Calculated properties

At the DFT-r2SCAN level, tetragonal Ra$_2$SiSb$_4$ (#122) (temperature: 300) shows a lattice thermal conductivity along the most conductive direction at 300 K (BTE, r2SCAN) of 0.57 W m⁻¹ K⁻¹, an isotopically pure average lattice thermal conductivity at 300 K (r2SCAN, BTE) of 0.55 W m⁻¹ K⁻¹, a four-phonon (4ph) share of scattering among the phonons responsible for heat transport at 300 K from the Peierls–Boltzmann equation in r2SCAN of 8.3 %, a phonon mean free path at 50% cumulative lattice thermal conductivity at 300 K (BTE, r2SCAN) of 21.1 nm, an a-axis lattice thermal conductivity at 300 K (r2SCAN, phonon BTE) of 0.57 W m⁻¹ K⁻¹ and a lattice thermal conductivity along the b axis at 300 K (BTE, r2SCAN) of 0.57 W m⁻¹ K⁻¹.
According to r2SCAN+rVV10, cubic LiIn$_2$S$_4$ (#227) has a V/N of 21.6 Å³ per atom.
At the DFT-r2SCAN level, orthorhombic Ca$_3$PtP$_2$ (#62) shows a theoretical density of 4.60 g/cc, an energy above the convex hull of competing phases of 56 meV per atom and a cohesive energy of 4.35 eV/atom.
At the DFT-r2SCAN level, trigonal InSb$_2$ (#164) shows a calculated band gap of 0.00 eV.
At the r2SCAN+rVV10 level, tetragonal GaTe (#140) shows a magnetic moment of 0.00 μB/atom.
At the DFT-r2SCAN level, trigonal BaSr$_4$Ca (#164) shows a magnetic moment of 0.00 μB/atom.
At the DFT-r2SCAN level, tetragonal Ti$_2$Ru$_4$BeSi (#141) shows a blueshift of the highest-frequency Raman-active mode under 1% linear compression of 23.5 cm-1.
At the HSE06+D3 level, trigonal HgGa$_2$Se$_2$ (#164) shows a calculated minimum direct band gap of 1.61 eV, a bandgap calculated with spin–orbit coupling (SOC) of 0.26 eV, a theoretical density of 6.63 g/cc and an energy above the convex hull of competing phases of 86 meV per atom.
At the r2SCAN+U level, orthorhombic CsCuO (#64) shows a magnetic moment of 0.00 μB/atom.
At the DFT-PBEsol level, the (11$\bar{2}$2) surface of hexagonal Li$_3$Pd$_2$Be$_{13}$ (#187) shows a surface energy γ of 2.08 J m-2.
At the r2SCAN0 level, orthorhombic Cs$_2$GeO$_3$ (#63) shows a calculated band gap of 5.79 eV.
At the r2SCAN+rVV10 level, the (0001) surface of trigonal Mg$_2$CdCl$_6$ (#162) shows an ionization potential of 8.31 eV.
According to DFT-r2SCAN, the (100) surface of cubic BaLa$_2$Te$_4$ (#227) has a surface energy γ of 0.43 J m-2.
According to r2SCAN+rVV10, (NO)(BF4) (P212121) has a bulk elastic modulus of 25 GPa.
According to DFT-r2SCAN, NaF2 (I4/mmm) has a formation energy per atom of -1.94 eV/atom.
At the DFT-r2SCAN level, cubic V$_7$Fe$_9$Sb$_8$ (#216) shows a bulk elastic modulus of 81 GPa.
According to DFT-HSE06, orthorhombic BaNb$_2$Si$_4$O$_{14}$ (#35) has a calculated band gap of 5.18 eV.
At the r2SCAN+rVV10 level, trigonal Pd$_2$SnS$_6$ (#164) shows a bulk elastic modulus of 42 GPa.
At the HSE06 with spin-orbit coupling where it matters, averaged at 300 K, over all directions level, triclinic Hg$_3$V$_2$O$_6$ (#2) shows an average hole effective mass (HSE06) of 0.44 m_0.
According to r2SCAN+rVV10, the (10$\bar{1}$7) surface of rhombohedral Bi$_2$Sb$_2$Te$_3$ (#166) has a surface energy γ of 0.42 J m-2.
At the r2SCAN+rVV10 level, MgCdSb4 (F222) shows a V/N of 30.8 Å³ per atom.
At the DFT-r2SCAN level, monoclinic NaCoGe$_2$O$_6$ (#8) shows a formation energy per atom of -1.75 eV/atom.
According to DFT-r2SCAN, tetragonal LiCuO (#142) has a V/N of 11.0 Å³ per atom. Measurements on LiCuO (I4/mmm) find a volume of 11.50 Å³/atom (diffraction).
According to DFT-r2SCAN, tetragonal NaBe$_2$Bi$_2$ (#139) has a bulk elastic modulus of 32 GPa.